Calculated properties

Calculations on YInAl2O6 in R32, no. 155 with SevenNet-l3i5 (machine-learned potential) yield a ΔHf of -2.73 eV/atom. With r2SCAN+D3(BJ), we obtain for a neutral vacancy on the Li sublattice in Li2S (lithium sulfide) in I4/mmm, no. 139 ((001)-oriented, in-plane biaxial strain of -1%, supercell size 48 atoms) a calculated widest DOS gap near the Fermi level EF of 3.850 eV and a calculated occupied-unoccupied gap of 0.000 eV. With r2SCAN+rVV10, we obtain for the (0001) surface of corundum-type In2O3 in R-3c (7.4 Å film) (remark: doubtful: it includes the strain energy of another functional's geometry) a surface formation energy of 1.40 J m⁻². With rev-vdW-DF2, we obtain for a two-dimensional structure of Hf2ZrS4Se2 in C2/m, no. 12 (number of layers: 1) an electron affinity of 5.29 eV. With r²SCAN, we obtain for a (010)-oriented film of YScInN3 (thickness: approx. 7 Å, indexing: ordered cell, substitution: Al for outermost Y) a calculated smallest valence-to-conduction band gap at the same k-point of 1.401 eV. With revPBE+D3(BJ), we obtain for the (11-20) surface of InBAs2 in R3m (7.5 Å film) an electron affinity of 4.06 eV. With GGA-PBE, we obtain for the (100) surface of TiAl2 in Cmmm (3.9 Å film) a surface formation energy of 1.72 J m⁻². With MACE-MPA-0 (machine-learned potential), we obtain for KLiBiNbO6 in R3, no. 146 (remark: doubtful: the cell and its end members may not have kept one structure) an E_mix (ref. Li2BiNbO6 and K2BiNbO6, both R3) of 57.97 meV/atom. Calculations on stishovite (silica) in P4_2/mnm, no. 136 with PBEsol+D3(BJ) yield a calculated smallest valence-to-conduction band gap at the same k-point of 5.380 eV. In the lab, it shows an optical gap of 8.75 eV (single crystal, 290 K, optical absorption threshold). With GGA-PBE, we obtain for a neutral In vacancy in CuInGeSe4 in I-4 (35-atom cell, from the pure elements) (remark: doubtful: it includes the strain energy of another functional's geometry) a formation energy E_f of 2.97 eV. With r²SCAN, we obtain for NaYAgIn(110) in P4mm, no. 99 (10.3 Å slab) a DOS within ~0.2 eV of EF of 0.560 states/eV per atom. Calculations on Hf2TiN3 in I4/mmm with GGA-PBEsol yield a DOS within ~0.4 eV of EF of 0.352 states/eV per atom. With GGA-PBE, we obtain for the (11-20) surface of ScAlN2 in P-6m2 (7.0 Å film) (remark: doubtful: it includes the strain energy of another functional's geometry) a surface formation energy of 1.29 J m⁻². Calculations on Zn2SSe in P3m1, no. 156 with HSE06@PBE yield a calculated smallest valence-to-conduction band gap at the same k-point of 2.789 eV. Calculations on Sb substituting for Hf in Hf2Sn2S7Te in Cm (1 in 4) with WC (remark: doubtful: it includes the strain energy of another functional's geometry) yield an energy of substitution of 3.78 eV. With LDA, we obtain for the (001) surface of GeSiO4 in P21 (21.1 Å film) an electron affinity of 5.66 eV.